KF [Fm-3m]; r2SCAN meta-GGA; volume: 19 Å³ per atom [lab value: volume = 19.11 Å³/atom (diffraction)]
rock-salt hafnium(III) nitride [#225]; r2SCAN meta-GGA; volume: 12 Å³ per atom [lab value: volume = 11.53 Å³/atom (diffraction)]
orthorhombic TiTa₂NbRu₄ [#65], P = 4 GPa; DFT (PBE); volume: 15 Å³ per atom
rhombohedral ZnHgSSe [#160]; Stillinger-Weber (force field); volume: 24 Å³ per atom
tetragonal InY₂AlN₄ [#115], -1% [100] uniaxial strain; SevenNet-l3i5+D3(BJ) (machine-learned potential); volume: 15 Å³ per atom
orthorhombic Cs₂Pd₂PtS₄ [#69]; DFT (PBE); volume: 29 Å³ per atom
hexagonal TiWN₂ [#187]; r2SCAN meta-GGA; volume: 10 Å³ per atom
cubic strontium tin oxide [#221], -2% [001] uniaxial strain; rev-vdW-DF2; volume: 14 Å³ per atom [lab value: unstrained SrSnO3 (Pnma): volume = 13.13 Å³/atom (diffraction)]
fcc palladium, P = 6 GPa; PET-OMat-S (machine-learned potential); volume: 15 Å³ per atom [lab value: Pd (Fm-3m) at ambient pressure: volume = 14.75 Å³/atom (diffraction)]
Cd4SeTe3 [Pmm2], -1.5% biaxial strain in the (100) plane; Stillinger-Weber (force field); volume: 32 Å³ per atom
TaNbVN3 [P3m1], at 8 GPa; DFT (PBEsol); volume: 10 Å³ per atom
rhombohedral Ge₃Sn₃N₈ [#166], (11-20) plane strained biaxially by -1%; DFT (PBEsol); volume: 11 Å³ per atom
monoclinic Sc₃Ga₂N₅ [#12], (001) plane strained biaxially by -0.75%; MACE-MPA-0+D3(BJ) (machine-learned potential); volume: 10 Å³ per atom
tetragonal Cs₅Sr₂As₃ [#139]; DFT (PBE); volume: 43 Å³ per atom
cubic MgHgBi [#216]; SevenNet-0 (machine-learned potential); volume: 29 Å³ per atom
orthorhombic ZrSiGe [#22]; r2SCAN meta-GGA; volume: 17 Å³ per atom
wurtzite InN [P63mc]; PET-MAD-S 1.6 (machine-learned potential); volume: 16 Å³ per atom [lab value: volume = 15.39 Å³/atom (diffraction)]
L12 TaCo₃, (110) plane strained biaxially by +0.75%; CHGNet 0.3.0 (machine-learned potential); volume: 12 Å³ per atom [lab value: unstrained TaCo3 (Pm-3m): volume = 12.36 Å³/atom (diffraction)]
rhombohedral Li₂CuAlAs₂ [#160], P = 2.5 GPa; DFT (PBEsol); volume: 16 Å³ per atom
orthorhombic EuCa₂InN₃ [#63]; PBE+U; volume: 18 Å³ per atom
tetragonal SrVN₂ [#129], P = 20 GPa; DFT (PBEsol); volume: 12 Å³ per atom
tetragonal ScZrRu₃Ni₃ [#115], +1.6% [110] uniaxial strain; PET-OMat-S (machine-learned potential); volume: 14 Å³ per atom
CuGaO2 [R3m], +1.5% biaxial strain in the (0001) plane; DFT (PBEsol); volume: 12 Å³ per atom [lab value: unstrained CuGaO2 (R-3m): volume = 11.32 Å³/atom (diffraction)]
cubic LiPdAl₂ [#225]; DFT (PBEsol); volume: 14 Å³ per atom [lab value: volume = 13.81 Å³/atom (diffraction)]